Calculated properties

Compound	Symmetry	System	Functional	Remark	Result	measured
Sc2PbSnO6	R3	-	LAK	doubtful: it includes the strain energy of another functional's geometry	E_f -2.73 eV/atom	-
BaCu2GeS4	#152	at 1 GPa	r²SCAN	-	lattice parameter a 6.194 Å; unit cell dimension c 15.39 Å; mass density 4.533 g cm⁻³; mean distance to the closest neighbouring atom 2.366 Å; minimum distance from Ba to its nearest neighbors 3.141 Å; longest Ba bond length in the first coordination shell 3.978 Å	BaCu2GeS4 (P3121) at ambient pressure: a = 6.209 Å (single crystal, 296 K, single-crystal X-ray diffraction); BaCu2GeS4 (trigonal) at ambient pressure: density 4.43 g/cm³ (from lattice parameters, X-ray)
CdSnF6	#149	on the lattice of MgSnF6	r2SCAN+D3(BJ)	without LO-TO splitting	top zone-centre optical mode 649 cm^-1	-
PbWO3	Pm-3m	-	PET-OMAD-S (machine-learned potential)	-	volume per atom 12.7 A^3/atom	-
Ti3TaNb2Mn3Ru3	#35	-	HSE06	-	E_f -0.23 eV/atom	-
MgPt2Ga	#123	-	N12-SX	doubtful	average Fermi velocity 12.34 10⁵ m/s	-
HfTiAuCu	#99	-	PET-OMat-S (machine-learned potential)	-	bulk modulus K 133 GPa	-
Sr2PtH4	I4/mmm	-	optB88-vdW	-	elastic stiffness c13 25.02 GPa; elastic stiffness c33 89.22 GPa; elastic stiffness c44 18.58 GPa; ν (Hill average) 0.268; longitudinal wave speed cL in a polycrystal 3.637 km/s; polycrystalline transverse sound velocity 2.049 km/s	-